Computed values

When B1 YbTe is calculated with r²SCAN+D3, the isotropic shear modulus is 33.0 GPa, the isotropic Young's modulus is 79.3 GPa, the isotropic Poisson's ratio is 0.203, the elastic constant C11 is 121 GPa, the elastic constant C12 is 6.4 GPa and the elastic constant C13 is 6.4 GPa.
When Ca2Ge (space group Pnma) (on the r2SCAN structure) is calculated with TASK, the theoretical least direct gap is 1.15 eV.
We ran HSEsol on marcasite-type RuSb2 and found that its Debye temperature is 395 K. Experimentally, it has a Debye temperature of 359 K (single crystal, calorimetric, specific heat).
We ran HSEsol on KI (space group Fm-3m) and found that its lattice constant a is 7.024 Å. In the lab, KI (Fm-3m) shows a = 7.05 Å (298 K).
We ran HSEsol on Cs2ZnSn3Se8 (space group P212121) and found that its lattice constant a is 7.811 Å, its lattice constant b is 12.812 Å and its lattice constant c is 18.379 Å. When it is measured, a = 7.815, b = 12.653, c = 18.375 Å (293 K, diffraction, on the paper's own axes).
We ran LDA on PrNi5 (space group P6/mmm) and found that its longitudinal speed of sound is 5.43 km/s, its transverse speed of sound is 2.81 km/s and its Debye temperature is 397 K. When it is measured, the Debye temperature is 230 K (hexagonal).
When Cs2AgBiCl6 double perovskite is calculated with HSEsol, the bulk modulus is 29 GPa.
When Li2Pt3B (space group P4_332) is calculated with HSE06+D3, the lattice constant a is 6.673 Å. Measurements on it find a = 6.755 Å (filled β-Mn type).
We ran PBE on zircon (ZrSiO4) and found that its static dielectric constant is 13.6. In experiments on it, the static permittivity is 12 (zircon, 293 K).
We ran B3LYP on cubic SrTiO3 (space group Pm-3m) (remark: the highest of several) and found that its LO phonon at Γ is 759 cm⁻¹.
We ran B3LYP on CsHoZnTe3 (space group Cmcm) and found that its volume is 39.4 Å³ per atom. In the lab, it shows a volume of 35.31 Å³/atom (153 K, diffraction).
When CsBi4Te6 (space group C2/m) is calculated with revPBE+D3, the lattice constant a is 51.315 Å, the lattice constant b is 4.349 Å, the lattice constant c is 14.384 Å and the cell angle β is 101.47 degrees. Experiment gives it a = 51.92, b = 4.402, c = 14.512 Å (single crystal, 293 K, single-crystal X-ray diffraction, on the paper's own axes).
When Cu3Au-type PdCu3 is calculated with rVV10, the volume is 13.1 Å³ per atom. Experiment gives it a volume of 12.56 Å³/atom (diffraction).
We ran revPBE+D3 on hematite (Fe2O3) and found that its elastic constant C33 is 261 GPa, its elastic constant C44 is 64.9 GPa and its elastic constant C66 is 74.7 GPa. In the lab, it shows a C33 of 299.2 GPa (single crystal, 298 K, ultrasonic), a C44 of 85 GPa (hematite, single crystal, 298 K, sample quality questionable) and a C66 of 93.5 GPa (hematite, single crystal).
When chalcopyrite LiInTe2 (space group I-42d) is calculated with r²SCAN, the cohesive energy is 2.91 eV per atom.
When UAl3 (space group Pm-3m) is calculated with PBE+D3, the volume is 18.8 Å³ per atom. In the lab, it shows a volume of 19.23 Å³/atom (diffraction).
We ran PBE on monoclinic ZrO2 (space group P21/c) and found that its volume is 12.0 Å³ per atom. In the lab, it shows a volume of 11.74 Å³/atom (diffraction).
When MnV2O4 (space group Fd-3m) is calculated with vdW-DF-cx, the isotropic shear modulus is 39.4 GPa, the isotropic Young's modulus is 110 GPa, the isotropic Poisson's ratio is 0.395, the elastic constant C11 is 225 GPa, the elastic constant C12 is 149 GPa and the elastic constant C13 is 149 GPa.
When Ba2TiO4 (space group P2_1/c) is calculated with r²SCANh, the theoretical least direct gap is 5.74 eV.
We ran r²SCAN0 on cubic Laves phase HoIr2 and found that its lattice constant a is 7.464 Å. Measurements on it find a = 7.503 Å (diffraction).
We ran revPBE+D3 on PdH (space group Fm-3m) and found that its isotropic shear modulus is 54.1 GPa, its isotropic Young's modulus is 149 GPa, its isotropic Poisson's ratio is 0.376, its elastic constant C11 is 246 GPa, its elastic constant C12 is 177 GPa and its elastic constant C13 is 177 GPa.
When D022 NbAl3 (space group I4/mmm) is calculated with r²SCANh, the lattice constant a is 3.826 Å and the lattice constant c is 8.567 Å. Experiment gives NbAl3 (I4/mmm) a = 3.845, c = 8.601 Å (D0_22).
When Rb2AgVS4 (space group Fddd) is calculated with r²SCAN, the cohesive energy is 3.74 eV per atom.
We ran PBE on tenorite (CuO) and found that its net magnetic moment is 0.00 μB per atom.